Task: estimate the HSE06@PBE result for CdZn2Te3 (P3m1).
Answer: computed Eg^dir 1.468 eV

Task: estimate the DFT-PBE result for Mg2ZrTiO6 (I4mm) (at 5 GPa).
Answer: computed Eg^dir 2.940 eV

Q: What does DFT-PBE give for HfSn2O6 (P-3m1)?
A: The computed Eg^dir is 2.248 eV.

Q: What does PBE+rVV10L give for Y2TaNbO8 (C2)?
A: The computed Eg^dir is 3.891 eV.

Q: What does TPSS give for PbZrO2Se (P4/mmm) (pressurized to 2.5 GPa)?
A: The computed Eg^dir is 1.099 eV.

Task: estimate the HSE03 result for HfGeSi2O8 (Immm).
Answer: computed Eg^dir 4.203 eV

Task: estimate the HSE06@PBE result for GeSi2N4 (P2_1/m) (+0.5% biaxial strain parallel to (010)).
Answer: computed Eg^dir 5.260 eV

Q: What does r2SCAN+rVV10 give for SrPbBr4 (P4/nmm) (pressurized to 8 GPa)?
A: The computed Eg^dir is 2.602 eV.

Task: estimate the DFT-PBE result for ScInSe3 (I-4m2) (+1.5% biaxial strain in the (001) plane) (remark: doubtful: the gap is so narrow that the bands may be crossed or inverted).
Answer: computed Eg^dir 0.146 eV

Q: What does DFT-HSE06 give for LiLaTiO4 (P4/nmm) (-1.5% biaxial strain in the (001) plane)?
A: The computed Eg^dir is 4.077 eV.

Task: estimate the DFT-HSE06 result for ScGe2SbTe5 (P3m1) (-3% biaxial strain in the (0001) plane).
Answer: computed Eg^dir 0.623 eV

Task: estimate the DFT-PBEsol result for Pb2SnTiO6 (R3m).
Answer: computed Eg^dir 2.669 eV

Q: What does PBE0@PBE give for Ag2PbO2 (C2/c)?
A: The computed Eg^dir is 3.431 eV.

Task: estimate the GFN1-xTB (tight binding) result for tungstenite (WS2) (P6_3/mmc) (+1.5% biaxial strain parallel to (0001)).
Answer: computed Eg^dir 1.907 eV
In experiments on WS2 (P63/mmc), the smallest direct gap is 1.97 eV (roughly, as the A exciton's energy, at an unstated temperature, by spectroscopic ellipsometry, on exfoliated multilayer flakes).

Task: estimate the PBE+D3(BJ) result for Mo3WS8 (Imm2).
Answer: computed Eg^dir 1.497 eV

Q: What does HSE06@PBE give for ferroelectric orthorhombic HfO2?
A: The computed Eg^dir is 6.585 eV.
Experiment gives HfO2 (phase not stated) a smallest direct gap of 5.9 eV.

Task: estimate the HSE06@PBE result for Mg4STe3 (P-4m2).
Answer: computed Eg^dir 2.849 eV

Task: estimate the HSE06@PBE result for a nanosheet of SnGeS2 (in-plane uniaxial ε = +1.5%, ⊥ shortest lattice translation).
Answer: computed Eg^dir 2.096 eV

Q: What does DFT-PBEsol give for ScAlSi2O7 (C2) (+0.75% biaxial strain parallel to (100))?
A: The computed Eg^dir is 4.546 eV.

Q: What does DFT-HSE06 give for ferroselite (FeSe2) (uniaxial strain ε = +3% along [001]) (remark: doubtful)?
A: The computed Eg^dir is 2.218 eV.

Task: estimate the PBE0@PBE result for Mg2GeSiN4 (I-4) (at 10 GPa).
Answer: computed Eg^dir 5.513 eV

Q: What does DFT-PBE give for Cs2RbAsBr6 (Fm-3m)?
A: The computed Eg^dir is 2.885 eV.

Q: What does HSE06@PBE give for SiCO4 (P2_1) (-2.4% biaxial strain parallel to (001))?
A: The computed Eg^dir is 8.547 eV.

Q: What does HSE03 give for SrPbTi2O6 (P4/mmm) (+2% biaxial strain parallel to (001))?
A: The computed Eg^dir is 3.119 eV.